Calculated properties

Compound; Space group; System; Method; Remark; Result; measured
Ti3RuPd4; P4/mmm; -; PET-OMAD-S (machine-learned potential); -; bulk modulus 181 GPa; -
Mn3Pt; Pm-3m; (111) face, 6.2 Å thick; HSE06; doubtful: it includes the strain energy of another functional's geometry; surface energy per unit area 0.90 J m-2; -
ScAlGe; I4/mmm; -; OFR2; -; density of states N(E) averaged over approximately EF ± 0.2 eV 0.391 states/eV per atom; -
EuAuAs; P6_3/mmc; (11-20) face, 4.4 Å thick; HISS; doubtful; CBM depth below vacuum 3.36 eV; -
Cs2PdH4; P42/mnm; (100) surface, 12.2 Å film; r²SCAN; -; theoretical minimum direct band gap 3.103 eV; -
WSi5C5N; P1; close pair; HSE06; doubtful: it includes the strain energy of another functional's geometry; pair interaction energy (negative = attractive) -0.042 eV; -
Ru3Rh; P6_3/mmc; Cu atom occupying a Ru lattice site (CuRu), on 1 of 18 sublattice sites; r2SCAN+rVV10; -; density of states N(E) averaged over approximately EF ± 0.4 eV 0.893 states/eV per atom; -
CuPS3; P42/mnm; Te substituting for S (2-fold site), 1 in 24; PET-MAD-S 1.6 (machine-learned potential); -; energy of substitution 0.77 eV; -
HfTaGe; P4/nmm; (100) face, 9.5 Å thick; HISS+SOC; -; density of states N(E) averaged over approximately EF ± 0.2 eV 0.589 states/eV per atom; -
BaV3O8; R-3; N substituting for O (3-fold site), 1 in 24; GGA-PBEsol; -; energy of substitution 3.15 eV; -
CdZn6O7; C2; neutral O vacancy defect (VO) (site 3 of 4), 28-atom supercell, referenced to the pure elements; GAM; doubtful: it includes the strain energy of another functional's geometry; energy of formation 3.23 eV; -
CeTeCl; -; (001) film, about 8 Å thick, with O for the outermost Te; PBEsol+SOC; -; total magnetic moment per atom 0.31 Bohr magnetons per atom; -
InAu3Sn; Pmmn; (100) face, 3.7 Å thick; r²SCAN; -; work function φ 4.50 eV; -
W2Ir3Co3; P-6m2; -; GGA-PBEsol; -; bulk modulus 338 GPa; -
CaYAuAg; F-43m; (110) face, 7.6 Å thick; r²SCAN; doubtful; density of states N(E) averaged over approximately EF ± 0.2 eV 0.739 states/eV per atom; -
InCoF6; R-3; neutral Co on the In site (CoIn), supercell size: 32 atoms; r2SCAN+rVV10; -; "total spin magnetic moment of the cell 20 Bohr magnetons; maximum atom-resolved spin moment 3.238 Bohr magnetons"; -
MgZn3SSe3; Cm; Au atom occupying a Mg lattice site (AuMg), on 1 of 4 sublattice sites; GGA-PBEsol; -; "theoretical largest spacing between adjacent energy levels near the Fermi level 1.161 eV; theoretical ε(lowest unoccupied) − ε(highest occupied) 0.000 eV"; -
Sc4InGaON5; Cm; dopants on mutually distant sites; LDA; -; "theoretical largest spacing between adjacent energy levels near the Fermi level 0.912 eV; theoretical ε(lowest unoccupied) − ε(highest occupied) 0.000 eV"; -
Ti4MoCu3; P4/mmm; neutral Mo vacancy defect (VMo), supercell size: 32 atoms; r²SCAN; -; "density of states N(E) averaged over approximately EF ± 0.4 eV 0.898 states/eV per atom; spin polarization ratio near the Fermi energy 6.46 %; total spin magnetic moment of the cell 9.915 Bohr magnetons; maximum atom-resolved spin moment 0.747 Bohr magnetons"; -
Y6PtIn2; P-62m; Ge atom occupying an In lattice site (GeIn), on 1 of 6 sublattice sites; mBEEF; -; energy of substitution -0.34 eV; -
zircon-type LuVO4; I4_1/amd; Ag atom occupying a Lu lattice site (Ag_Lu), on 1 of 6 sublattice sites; r²SCAN; -; "theoretical largest spacing between adjacent energy levels near the Fermi level 2.509 eV; theoretical ε(lowest unoccupied) − ε(highest occupied) 0.000 eV"; undoped LuVO4 (I41/amd): band gap 3.87 eV (luminescence excitation spectra)
macedonite (PbTiO3); -; Ce atom occupying a Ti lattice site (CeTi), doped with 12.5% cerium; HSE06; -; "lattice parameter along the a axis 3.851 Å; lattice parameter c 4.750 Å; average distance from the impurity site to the 5 nearest atoms 2.169 Å; change in average atomic volume 3.777 %"; -
fluorite-type CoSi2; Fm-3m; W atom occupying a Si lattice site (WSi), on 1 of 16 sublattice sites; SCAN+rVV10; doubtful: it includes the strain energy of another functional's geometry; energy of substitution 0.91 eV; -
Co2CuAl3; P4/mmm; (110) surface, 8.0 Å film; HSE06; -; density of states N(E) averaged over approximately EF ± 0.2 eV 0.319 states/eV per atom; -
chalcopyrite CuGaTe2; -; -; M06-HF; -; 50th-percentile optical transition energy 10.23 eV; -
CaGa4O7; C2/c; C atom occupying an O lattice site (CO) (site 2 of 4), doped with 7.14% carbon; HSE06; doubtful: two programs disagree under PBEsol; maximum atom-resolved spin moment 1.090 Bohr magnetons; -
Ti2Ni3; C2/m; -; GGA-PBEsol; -; theoretical Eg 0.00 eV; -
Ba3Sr3SnGeO2; R-3m; -; MACE-MPA-0 (machine-learned potential); -; average volume per atom 29.5 Å3/atom; -
Sc2AsPS8; P1; -; HSE06+D3; -; "density 2.719 g/cm3; mean distance to the closest neighbouring atom 2.165 Å; lattice parameter along the a axis 6.302 Å; cell length b 6.540 Å; lattice parameter c 6.823 Å; mean P–neighbor distance (4 nearest neighbors) 2.035 Å"; -
Zr4Ru; I4/m; (100) face, 11.7 Å thick; optB88-vdW; -; density of states N(E) averaged over approximately EF ± 0.2 eV 1.221 states/eV per atom; -
cubic CaZrF6; Fm-3m; (001) face, 8.5 Å thick; r²SCAN; -; CBM depth below vacuum 2.69 eV; -
Fr4HfTe4; I-42m; (110) face, 16.4 Å thick; HSE06; -; CBM depth below vacuum 1.69 eV; -